DFT results

Calculations on Au5Sn (space group R32) (+1.5% shear strain between [0001] and [1-100]) with HSE06 yield a DOS within ~0.2 eV of EF of 0.222 states/eV per atom.
Calculations on Ni5Co2Fe5 (space group C2/m) with EAM (force field) (remark: without LO-TO splitting) yield a highest-frequency Γ mode without LO–TO splitting of 305 cm⁻¹.
With DD-r2SCANH, we obtain for Ag2CO3 (space group P21/m) (+1.5% uniaxial strain along [100], other dimensions held) a calculated Eg (direct) of 3.334 eV.
Calculations on FeCo2B2 (space group P4/mbm) with PBEsol+DMFT yield a largest screened d-shell local moment in the paramagnetic phase of 1.078 μ_B, a highest instantaneous on-site magnetic moment of the d electrons of 1.990 μ_B and an effective mass enhancement of 1.994.
Calculations on Pt3O8 (space group R-3) with HLE17 yield a DOS within ~0.4 eV of EF of 0.672 states/eV per atom.
Calculations on tin monoselenide (space group F-43m) with rev-vdW-DF2 yield a V/N of 38.1 Å³/atom. Experimentally, SnSe (Fm-3m) has a volume of 27.27 Å³/atom (diffraction).
Calculations on Pb2ZnWO6 (space group Fm-3m) with PBEsol yield a V/N of 12.7 Å³/atom.
With evGW0@r2SCAN, we obtain for ZnGeS3 (space group R-3) a calculated energy gap of 2.28 eV.
Calculations on Cu4Ru2NbTa (space group Pmm2) (uniaxial [001] strain of -2%) with PBEsol yield a V/N of 13.4 Å³/atom.
Calculations on NiMn5 (space group P6_3/mmc) with r2SCAN (remark: doubtful) yield a DOS within ~0.4 eV of EF of 0.980 states/eV per atom, a spin polarization around the Fermi energy of 9.52 % and a maximum spin magnetic moment on a single atom of 3.511 μ_B.
With SG4, we obtain for SnCoCuAg (space group Pmmm) ([010]–[100] shear strain: +3%) a DOS within ~0.2 eV of EF of 0.643 states/eV per atom, a mean Fermi speed of 3.644 10⁵ m/s, a strain energy per atom of 3.875 meV/atom and a shearing stress of 2.872 GPa.
With PBEsol, we obtain for TmCuGe (space group P63mc) (-2.4% uniaxial strain along [11-20]) a lattice parameter along the a axis of 4.170 angstrom, a unit-cell parameter c of 7.373 angstrom, a ρ of 9.255 g cm⁻³, an average nearest-neighbor distance ⟨dNN⟩ of 2.576 angstrom, a min. Cu–1NN distance of 2.389 angstrom and a longest Cu bond length in the first coordination shell of 2.411 angstrom.
With PET-OMat-S (machine-learned potential), we obtain for T′-La2CuO4 (space group I4/mmm) (+1.8% shear strain between [001] and [110]) a strain energy per atom of 0.573 meV/atom and a shearing stress of 0.692 GPa.
Calculations on GaB2N2P (space group P3m1) with PET-OMAD-S (machine-learned potential) yield a lowest ω_opt(Γ) (< 0 if imaginary) of 91.98 cm⁻¹.
With r2SCANh, we obtain for AlIn4AsSb4 (space group R3m) (ε_biax = -1.5% in the (0001) plane) a calculated Eg (direct) of 0.183 eV.
Calculations on Fe9Co2Ni (space group P4/mmm) with PBEsol yield a DOS within ~0.4 eV of EF of 0.845 states/eV per atom, a spin polarization around the Fermi energy of -21.97 %, a maximum spin magnetic moment on a single atom of 2.556 μ_B, a magnetocrystalline anisotropy energy (positive for an easy axis) of -0.018 meV/atom, a MAE per unit volume (positive for easy-axis anisotropy) of -0.260 MJ/m³ and an orbital magnetic moment of the most magnetic element of 0.048 μ_B.
With PBEsol, we obtain for Ag2Cs4AsP (space group Amm2) an E_form of -0.35 eV atom⁻¹.
Calculations on In4Rh2IrBa (space group R-3m) with PET-OMAD-S (machine-learned potential) yield a Voigt–Reuss–Hill shear modulus of 37.75 GPa, a VRH Young's modulus of 96.15 GPa, a second-order elastic constant C11 of 165.5 GPa, a second-order elastic constant C12 of 69.28 GPa, a second-order elastic constant C13 of 37.67 GPa and a second-order elastic constant C33 of 77.09 GPa.
Calculations on scandium dioxide (space group C2/m) with HSE06 (remark: doubtful: the k-points may have missed a band edge, or a crossing of bands) yield an average electron effective mass of 1.52 m_0.
With r2SCAN, we obtain for Pb2ZrCaO6 (space group F-43m) a V/N of 14.6 Å³/atom.
Calculations on Cd2LaRh (space group Cmcm) (+1% uniaxial strain along [010]) with r2SCAN yield a lattice parameter along the a axis of 4.267 angstrom, a unit-cell parameter b of 9.927 angstrom, a unit-cell parameter c of 8.631 angstrom, a ρ of 8.477 g cm⁻³, an average nearest-neighbor distance ⟨dNN⟩ of 2.716 angstrom and a min. Rh–1NN distance of 2.588 angstrom.
With r2SCAN, we obtain for Nb2HfSi2C5 (space group R3m) (ε_biax = -4.5% in the (0001) plane) a (0001) out-of-plane strain of 2.900 %.
Calculations on TaNb2Ni2Al7 (space group Cm) with rMS-RPBEl yield a calculated energy gap of 0.00 eV.
Calculations on barium metaniobate (space group Pmma) with B3LYP yield a calculated energy gap of 3.58 eV. In experiments on BaNb2O6 (C2221), the band gap is 3.77 eV (powder, diffuse reflectance).